At the HSE06 level, Sb replacing As (next to 2 Si) in Ba3Si2As4 (space group C2/c, #15) (1 in 16) shows a unit cell dimension a of 9.645 angstrom, a length of lattice vector b of 17.63 angstrom, a unit-cell parameter c of 7.804 angstrom, an average of the 2 shortest interatomic distances from the doping site of 2.599 angstrom and a change in average atomic volume of 1.059 %.
According to PBEsol, ordered Ga0.25Al0.75Sb (space group Cm, #8) has a unit cell dimension a of 7.500 angstrom, a length of lattice vector b of 4.352 angstrom, a unit-cell parameter c of 14.29 angstrom, a mass per unit volume of 4.542 g/cm^3, a mean nearest-neighbour (NN) spacing of 2.660 angstrom and an average distance between Ga and its 4 nearest neighbours of 2.658 angstrom.
At the r2SCAN level, Ca substituting for Mg in MgFeBi2O6 (space group R3) (1 in 4) shows a unit cell dimension a of 5.604 angstrom, a unit-cell parameter c of 13.97 angstrom, an average of the 6 shortest interatomic distances from the doping site of 2.255 angstrom and a change in average atomic volume of 3.619 %.
At the PBEsol level, NiCr2S4 (space group Fd-3m, #227) (remark: doubtful) shows a unit cell dimension a of 9.542 angstrom.
According to r2SCAN, P substituting for Se (site 3 of 5) in Cd6Se5Te (space group Pm) (1 in 10) has a unit cell dimension a of 7.510 angstrom, a length of lattice vector b of 4.366 angstrom, a unit-cell parameter c of 10.81 angstrom, an average of the 4 shortest interatomic distances from the doping site of 2.519 angstrom and a change in average atomic volume of -1.237 %.
At the PBEsol level, Y substituting for Ta in L12 TaRh3 (space group Pm-3m) (1 in 8) shows a unit cell dimension a of 3.862 angstrom, an average of the 12 shortest interatomic distances from the doping site of 2.802 angstrom and a change in average atomic volume of 1.288 %.
At the r2SCAN level, NiAg2Al3 (space group P-6m2, #187) shows a unit cell dimension a of 2.876 angstrom and a unit-cell parameter c of 12.55 angstrom.
According to r2SCAN, Sb substituting for S in MgZnS2 (space group P-4m2) (1 in 16) has a unit cell dimension a of 3.920 angstrom, a unit-cell parameter c of 5.643 angstrom, an average of the 4 shortest interatomic distances from the doping site of 2.662 angstrom and a change in average atomic volume of 2.742 %.
According to HSE06, P substituting for Mg in MgAl2O4 (space group Cmcm) (16.7% P) has a unit cell dimension a of 2.782 angstrom, a length of lattice vector b of 9.205 angstrom, a unit-cell parameter c of 9.530 angstrom, an average of the 6 shortest interatomic distances from the doping site of 2.291 angstrom and a change in average atomic volume of 2.684 %.
At the r2SCAN level, Cd substituting for Ag in phi-AgIn2 (space group I4/mcm) (1 in 8) (remark: doubtful: the k-mesh, or the interpolation on it, may be too coarse) shows a unit cell dimension a of 6.973 angstrom and a unit-cell parameter c of 5.607 angstrom.
At the r2SCAN level, Ni replacing Ti in L12 TiCo3 (1 in 8) (remark: doubtful) shows a unit cell dimension a of 3.578 angstrom, an average of the 12 shortest interatomic distances from the doping site of 2.465 angstrom and a change in average atomic volume of -0.721 %.
At the r2SCAN level, Fe3Ir13 (space group Amm2, #38) shows a unit cell dimension a of 7.623 angstrom, a length of lattice vector b of 7.597 angstrom and a unit-cell parameter c of 7.695 angstrom.
At the r2SCAN level, fergusonite lanthanum niobate (space group C2/c, #15) shows a unit cell dimension a of 7.353 angstrom, a length of lattice vector b of 11.53 angstrom and a unit-cell parameter c of 5.213 angstrom. Experiment gives LaNbO4 (C2/c) a = 7.358, b = 11.538, c = 5.213 Å (single crystal, single-crystal X-ray diffraction, on the paper's own axes).
According to r2SCAN, Sn replacing Ge in TaGe (space group P2_13, #198) (1 in 16) has a unit cell dimension a of 5.129 angstrom, an average of the 13 shortest interatomic distances from the doping site of 2.982 angstrom and a change in average atomic volume of 1.197 %.
At the r2SCAN level, Bi replacing Cd (next to 1 Se and 3 Te) in ordered CdSe0.5Te0.5 (space group P3m1, #156) (1 in 16) shows a unit cell dimension a of 4.490 angstrom, a unit-cell parameter c of 14.91 angstrom, an average of the 4 shortest interatomic distances from the doping site of 3.025 angstrom and a change in average atomic volume of 1.740 %.
At the r2SCAN level, Ir substituting for Pt in TiMnPtAl (space group F-43m) (1 in 8) shows a unit cell dimension a of 6.038 angstrom, an average of the 8 shortest interatomic distances from the doping site of 2.571 angstrom and a change in average atomic volume of 1.197 %.